First-principles data

Crystal; Symmetry; Case; Method; Remark; Result; experiment
TaFe3; #225; -; WC; -; net magnetic moment μ 1.25 μ_B/atom; -
(100)-oriented IrTe2 surface; #12; 10.0 Å thick layer; PBE; doubtful: it includes the strain energy of another functional's geometry; specific surface energy 0.53 J/m²; -
CoIr3C; #123; -; LDA; -; net magnetic moment μ 0.34 μ_B/atom; -
GaAl2AsSb2; #156; -; PET-OMat-S (machine-learned potential); -; "Hill shear modulus 31.33 GPa; E_VRH 78.18 GPa; C11 97.81 GPa; C12 30.93 GPa; C13 24.94 GPa; C33 107.8 GPa"; -
fluorite-type CoSi2; Fm-3m; Bi substituting for Si, 1 in 16; PBE; -; density of states within about 0.4 eV of the Fermi energy 0.319 states/eV per atom; -
InGaAlAs3; -; (100)-oriented slab, thickness ≈ 8 Å, indexed as {100} in the underlying tetragonal cell; HSE06@PBE; -; calculated energy gap 1.61 eV; -
(110)-oriented Heusler VCo2Sn surface; -; 4.3 Å thick layer; PW91; -; "density of states within about 0.2 eV of the Fermi energy 1.356 states/eV per atom; near-E_F spin polarization -0.26 %; largest single-site spin moment (m_max) 0.161 Bohr magnetons"; -
(10-10)-oriented AgCl surface; #186; 10.9 Å thick layer; HSE06@PBE; -; IP 7.50 eV; AgCl (Fm-3m): ionisation energy 6 eV (photoemission threshold)
Ga2AlAs3; #44; -; LDA; doubtful: it includes the strain energy of another functional's geometry; enthalpy of formation -0.36 eV/atom; -
2H-WSe2; -; neutral missing W atom (V_{W}), 24-atom supercell; r2SCAN+rVV10; -; "mean outward NN displacement Δr around the defect 0.011 Å; max. displacement of host atoms 0.120 Å"; -
GdCo5; P6/mmm; -; r2SCAN; doubtful: it includes the strain energy of another functional's geometry; enthalpy of formation -0.02 eV/atom; -
GaSe; -; neutral Ga vacancy in a sheet, 36-atom cell; PBEsol; -; vacuum work function 5.64 eV; -
3R-MoS2; #160; free-standing 2D crystal, 4 layers thick; HSE06@PBE; -; calculated lowest direct band-gap energy E_dir 2.154 eV; -
LaPdGa3; #119; -; LDA; -; mean atomic volume 18.7 Å³/atom; -
(11-20)-oriented WSiC2 surface; #156; 6.2 Å thick layer; r2SCAN+rVV10; doubtful; vacuum work function 4.80 eV; -
(11-20)-oriented In2GaAs3 surface; #156; 8.4 Å thick layer; LDA; doubtful: it includes the strain energy of another functional's geometry; specific surface energy 0.63 J/m²; -
La2CoNi7Zn2; P-6m2; -; SCAN; -; "density of states within about 0.4 eV of the Fermi energy 0.762 states/eV per atom; near-E_F spin polarization -35.68 %; largest single-site spin moment (m_max) 1.533 Bohr magnetons"; -
InSb; -; (110)-oriented slab, approximately 12 Å thick, with Bi on the outermost Sb sites; HSE06@PBE; -; conduction band minimum below the vacuum level 3.44 eV; -
(0001)-oriented ReFe3 surface; #194; 4.0 Å thick layer; PBE; -; vacuum work function 5.06 eV; -
NbVC; #156; neutral vanadium antisite on the Nb site, relative to the pure elements, supercell of 27 atoms; PET-MAD-S 1.6 (machine-learned potential); -; formation energy 0.06 eV; -
hexagonal ZnTe; #186; -; HSE06@PBE; -; "calculated largest spacing between adjacent energy levels near the Fermi level 2.329 eV; calculated electronic gap between occupied and empty levels 2.329 eV"; ZnTe (P63mc): band gap 2.3 eV (nanostructure, micro-photoluminescence of single nanowires at room temperature)
(11-20)-oriented HgZnSeTe surface; #156; 6.5 Å thick layer; PET-MAD-S 1.6 (machine-learned potential); -; specific surface energy 0.26 J/m²; -
spinel ZnFe2O4; #227; -; PBEsol; not the ground state; "D_calc 5.551 g cm⁻³; mean nearest-neighbour distance 1.967 Å; a-axis lattice constant 8.325 Å; avg. distance from Zn to its 4 NNs 1.955 Å"; density 5.21 g/cm³ (franklinite), a = 8.44 Å (spinel, 298 K, furnace reacted at 800 C, slightly off stoichiometry, about 5% unreacted oxides, powder X-ray diffraction)
PbHgTe2; #160; -; r2SCAN+D3(BJ); -; hole effective mass m_h* harmonically averaged over directions 0.422 m0; -